Computed values

crystal; space group; system; theory; calculated band gap [eV]; lab value
Nb₄Se₈Te₂Ti; No. 156; -; v2-sregTM; 0.00; -
C₄H₄N₆S₂; No. 15; under 4 GPa; r2SCAN+D3(BJ); 3.70; -
lead cadmium selenide Pb₃CdSe₄; No. 38; under 4 GPa; r2SCAN+rVV10; 0.48; -
skippenite (Bi₂Se₂Te); -; [0001] axis strained uniaxially by +2.4%; HSE06+D3; 1.49; unstrained Bi2Se2Te (alloy, R-3m): band gap = 0.25 eV (ARPES at 10-80 K)
intermetallic Pd₃Au; No. 65; -; DFT-r2SCAN; 0.00; -
zirconium vanadium selenide ZrV₂Se₆; No. 162; -; MS-PBEl; 0.00; -
cubic Hf₃N₄; -; [111] axis strained uniaxially by -1.2%; DFT-r2SCAN; 1.34; unstrained Hf3N4 (cubic (c-Hf3N4), I-43d): band gap = 1.8 eV
Al₄GaN₂P₃; No. 119; -; PBE0; 1.27; -
NbW3Mo; Fmm2; at 8 GPa; DFT-PBEsol; 0.00; -
Sc₄SeTe₃; No. 65; +2.4% [100] uniaxial strain, lateral dimensions fixed; TASK; 0.00; -
barium strontium tantalum oxide Ba₃SrTa₂O₉; No. 164; -; DFT-HSE06; 5.01; -
CdPb₃SeTe₃; No. 8; (001) biaxial strain, ε = +2%; DFT-PBEsol; 0.45; -